First-principles data

NaCaTlSi [F-43m, no. 216] by PET-OMat-S (machine-learned potential) => polycrystalline longitudinal sound velocity 3.095 km/s, v_t (polycrystal) 1.418 km/s, Debye temperature from elastic constants 162.0 K
Ga2RuIr [Fm-3m, no. 225] by MACE-MPA-0 (machine-learned potential) => polycrystalline longitudinal sound velocity 5.223 km/s, v_t (polycrystal) 2.671 km/s, Debye temperature from elastic constants 369.2 K
Co2GaGe [Fm-3m, no. 225], in the Co2AlGe lattice by PET-OMat-S (machine-learned potential) => polycrystalline longitudinal sound velocity 5.202 km/s, v_t (polycrystal) 2.380 km/s, Debye temperature from elastic constants 349.9 K
TiMoCo6 [Fm-3m, no. 225] by PET-OMat-S (machine-learned potential) => polycrystalline longitudinal sound velocity 6.295 km/s, v_t (polycrystal) 3.611 km/s, Debye temperature from elastic constants 530.2 K
Sr3CaO4 [Pm-3m, no. 221] by rigid-ion Morse (force field) => polycrystalline longitudinal sound velocity 5.530 km/s, v_t (polycrystal) 3.112 km/s, Debye temperature from elastic constants 407.5 K
Cr6IrRh [Pm-3, no. 200] by PET-OMat-S (machine-learned potential) => polycrystalline longitudinal sound velocity 5.866 km/s, v_t (polycrystal) 2.989 km/s, Debye temperature from elastic constants 429.7 K
Ti6Ga2O [Fm-3m, no. 225] by SG4 => polycrystalline longitudinal sound velocity 6.332 km/s, v_t (polycrystal) 3.251 km/s, Debye temperature from elastic constants 445.1 K
Sc3BiO [Pm-3m] by MACE-MPA-0 (machine-learned potential) (remark: doubtful: the cell is unstable against strain in DFT) => polycrystalline longitudinal sound velocity 4.718 km/s, v_t (polycrystal) 2.385 km/s, Debye temperature from elastic constants 301.3 K
Fe12NiPd3 [Pm-3m, no. 221] by EAM (force field) => polycrystalline longitudinal sound velocity 5.479 km/s, v_t (polycrystal) 2.759 km/s, Debye temperature from elastic constants 400.4 K
TaNbWMo [P4222] by PBEsol => polycrystalline longitudinal sound velocity 5.098 km/s, v_t (polycrystal) 2.501 km/s, Debye temperature from elastic constants 329.1 K
Pt by PET-OMat-S (machine-learned potential) => polycrystalline longitudinal sound velocity 3.879 km/s, v_t (polycrystal) 1.491 km/s, Debye temperature from elastic constants 201.3 K [measured: longitudinal speed of sound = 3.96 km/s (298 K), transverse speed of sound = 1.67 km/s (298 K), Debye temperature = 225 K (average value)]
Mn4FeRu3Ni4In4 [P-43m, no. 215] by MACE-MPA-0 (machine-learned potential) => polycrystalline longitudinal sound velocity 4.670 km/s, v_t (polycrystal) 2.199 km/s, Debye temperature from elastic constants 300.9 K